V<sub>6</sub>FeGe (space group Pm-3) by MACE-MPA-0 (machine-learned potential) -> polycrystalline longitudinal sound velocity 6.141 km s⁻¹, shear sound speed (polycrystalline) 3.389 km s⁻¹, θ<sub>D</sub> from elastic constants 481.5 K
TaNbS<sub>5</sub> (space group Amm2), under 1.5 GPa by PW91 -> density of electronic states g(E) within roughly 0.2 eV on either side of the Fermi level 0.570 states/eV per atom
manganese arsenide (space group Pnma), -1.5% (001) biaxial strain, out-of-plane dimension fixed by GGA-PBEsol -> average nearest-neighbor distance 2.318 Å, minimum first-shell coordination distance d<sub>min</sub> of As 2.318 Å, longest As bond length in the first coordination shell 2.513 Å
cubic STO, [001] axis strained uniaxially by -2% by LDA (remark: without LO-TO splitting) -> maximum zone-center phonon frequency (no LO-TO splitting) 607 cm⁻¹ [expt.: unstrained SrTiO3 (cubic perovskite, Pm-3m): highest zone-centre phonon = 546 cm⁻¹ (earlier experimental reports)]
Mn<sub>2</sub>SnMoO<sub>7</sub> (space group Cm), (001) biaxial strain, ε = +2% by LDA (remark: doubtful) -> hole effective mass (harmonic mean over directions) 2.398 m₀
ScInO3 (space group R32), +1% uniaxial strain along [1-100] by GGA-PBEsol -> mean atomic volume 12.2 Å³/atom
Ag<sub>2</sub>I<sub>3</sub> (space group R-3c), under 4.5 GPa by r²SCAN -> mean atomic volume 28.9 Å³/atom
L12 MnPd3 (space group Pm-3m) by GGA-PBE -> bulk modulus B 151 GPa
ScYAl<sub>2</sub>O<sub>6</sub> (space group P-3m1), -3% (0001) biaxial strain, out-of-plane dimension fixed by PBEsol0 -> computed minimum direct band gap 6.904 eV
AuGaSeTe (space group P4/mmm) by optB86b-vdW (remark: doubtful) -> density of electronic states g(E) within roughly 0.2 eV on either side of the Fermi level 0.641 states/eV per atom
Ga8Te3Se3S2 (space group Pm) by PBE+D3(BJ) -> length of lattice vector a 6.643 Å, b lattice parameter 3.865 Å, unit-cell parameter c 16.14 Å, density ρ 4.976 g/cm³, average nearest-neighbor distance 2.469 Å, lattice parameter β (conventional cell) 91.65 degrees
ZnY<sub>2</sub>Se<sub>4</sub> (space group I-42m) by HSE06@PBE -> computed bandgap 2.44 eV
cesium strontium bromide (space group P1) by GLLB-SC -> electron band mass 0.41 m₀
zinc-blende cadmium sulphide, [001] axis strained uniaxially by +3% by PBEsol+D3(BJ) -> mean atomic volume 24.3 Å³/atom [expt.: unstrained CdS (F-43m): volume = 24.81 Å³/atom (diffraction)]
In2GaAlO6 (space group R3) by MACE-MPA-0 (machine-learned potential) -> C<sub>44</sub> 72.92 GPa, Poisson's ratio (Hill) 0.291, polycrystalline longitudinal sound velocity 6.583 km s⁻¹, shear sound speed (polycrystalline) 3.571 km s⁻¹, θ<sub>D</sub> from elastic constants 533.5 K
WMoS<sub>2</sub>Se<sub>2</sub> (space group Pm) by PET-OMAD-S+D3(BJ) (machine-learned potential) -> ΔH<sub>f</sub> -0.85 eV/atom
ZnCd<sub>2</sub>WN<sub>4</sub> (space group Pc), (001) biaxial strain, ε = -0.75% by GGA-PBEsol -> hole effective mass (harmonic mean over directions) 1.275 m₀, strain energy 0.983 meV atom⁻¹, mean biaxial stress (tension positive) -1.407 GPa
ZrHfS<sub>2</sub>Se<sub>2</sub>, atomically thin sheet, in the unit cell of ZrPtS<sub>2</sub>Se<sub>2</sub> by GGA-PBE -> computed minimum direct band gap 0.573 eV
YInGa<sub>2</sub>N<sub>4</sub> (space group Cm) by r²SCAN -> ΔH<sub>f</sub> -0.48 eV/atom
zinc-blende GaP (space group F-43m) by PBE+D3 -> mean atomic volume 20.9 Å³/atom [expt.: volume = 20.24 Å³/atom (diffraction)]
CoNi<sub>3</sub>GeSi<sub>3</sub> (space group Pm), (001) biaxial strain, ε = +2.4% by GFN1-xTB (tight binding) (remark: doubtful: it relaxed to a cell whose proportions differ from the given one's by over 8%) -> strain energy 7.030 meV atom⁻¹, mean biaxial stress (tension positive) 3.542 GPa
Sr<sub>2</sub>HfSnO<sub>6</sub> (space group I4/m) by GGA-PBEsol (remark: doubtful) -> hole effective mass (harmonic mean over directions) 2.215 m₀
TiSSe, atomically thin sheet, +2.4% in-plane uniaxial strain perpendicular to the shortest lattice vector by revPBE -> strain energy 4.138 meV atom⁻¹, uniaxial membrane stress (negative in compression) 1.519 N/m
LaBiGa<sub>2</sub>O<sub>6</sub> (space group P-3m1) by GGA-PBEsol -> electron band mass 0.53 m₀
Al<sub>4</sub>AsPO<sub>3</sub> (space group P-6m2) by GGA-PBE -> density ρ 3.318 g/cm³, average nearest-neighbor distance 2.164 Å, length of lattice vector a 6.743 Å, unit-cell parameter c 3.328 Å, mean distance between the oxygen site and the 4 closest atoms 2.185 Å
hexagonal lanthana, [0001] axis strained uniaxially by -1% by GGA-PBE (remark: without LO-TO splitting) -> maximum zone-center phonon frequency (no LO-TO splitting) 429 cm⁻¹ [expt.: unstrained La2O3 (P-3m1): highest zone-centre phonon = 408 cm⁻¹ (single crystal, Raman spectroscopy)]
Cu<sub>2</sub>GaAlO<sub>4</sub> (space group P-3m1), (10-10) biaxial strain, ε = +2.4% by LDA+U -> mean atomic volume 10.5 Å³/atom
WC-type niobium mononitride by PET-OMat-S (machine-learned potential) -> bulk modulus B 316 GPa [expt.: NbN (hexagonal epsilon-NbN, P63/mmc): bulk modulus = 373.3 GPa (ceramic, 300 K, ultrasonic interferometry)]
Ga<sub>3</sub>AlP<sub>3</sub>As (space group Amm2), [100] axis strained uniaxially by +1.2% by GGA-PBE -> strain energy 1.171 meV atom⁻¹, uniaxial tensile stress (negative in compression) 1.438 GPa
AuHO<sub>2</sub>, atomically thin sheet, -0.75% uniaxial strain along the shortest lattice vector by GGA-PBEsol (remark: doubtful) -> E<sub>vac</sub> − E<sub>CBM</sub> 5.08 eV
ScAlSi2O7 (space group C2) by PBE0 -> computed bandgap 7.48 eV
SbSn<sub>2</sub> (space group P2) by PET-MAD-S 1.6 (machine-learned potential) -> mean atomic volume 28.1 Å³/atom